Simulation summary

crystal, space group, system, theory, result, observed
rhombohedral magnesium cyanamide, "R-3m, No. 166", (0001)-plane biaxial strain: +2.4%, DFT (r2SCAN), electron effective mass 0.94 electron masses, -
body-centered cubic tungsten, -, (111)-plane biaxial strain: -2%, DFT (PBEsol), volume 15.4 Å³ per atom, unstrained W (Im-3m): volume 15.85 Å³/atom (diffraction)
rhombohedral GaAlP2, "R3m, No. 160", -, TPSS, electron effective mass 0.33 electron masses, -
rhombohedral BeZnSeTe, "R3m, No. 160", "ε_[0001] = +1%, uniaxial", DFT (PBEsol), shear modulus (Hill average) 34.40 GPa; Young's modulus (Hill average) 87.09 GPa; elastic constant C11 114.2 GPa; elastic constant C12 38.63 GPa; elastic constant C13 31.64 GPa, -
rhombohedral Zn2SeTe, "R3m, No. 160", -, DFT (PBEsol), elastic constant C33 104.5 GPa; elastic constant C44 22.38 GPa; Poisson's ratio (Hill average) 0.302; longitudinal speed of sound in a polycrystal 4.039 km/s; transverse speed of sound in a polycrystal 2.150 km/s; elastic Debye temperature 244.1 K, -
zinc-blende AlAs, F-43m, -, DFT (PBEsol), calculated band gap 1.34 eV, band gap 2.2 eV (298 K)
Ti3MoAl2N2, P3m1, -, DFT (r2SCAN), calculated band gap 0.00 eV, -
CsCl-type TiRu, -, (001)-plane biaxial strain: -0.5%, MACE-MPA-0 (machine-learned potential), "energy relative to the unstrained cell 1.061 meV/atom; mean in-plane stress, positive in tension -2.342 GPa", -
kotulskite (PdTe), P63/mmc, -, DFT (PBEsol), formation energy -0.38 eV per atom, "formation enthalpy -9 kcal/mol, or -0.195 eV/atom (298 K)"
rhombohedral KO3Br, "R3m, No. 160", -, DFT (PBEsol), hole mass (harmonic mean over directions) 1.349 m_e; shear modulus (Hill average) 14.60 GPa; Young's modulus (Hill average) 35.66 GPa; elastic constant C11 48.69 GPa; elastic constant C12 14.63 GPa, -
tetragonal NaMgAs, "P4/nmm, No. 129", (001)-plane biaxial strain: -1%, TASK, electron effective mass 0.37 electron masses, -
diamond-cubic Ge, Fd-3m, at 0.5 GPa, DFT (PBEsol), volume 22.6 Å³ per atom, Ge (Fd-3m) at ambient pressure: volume 22.63 Å³/atom (diffraction)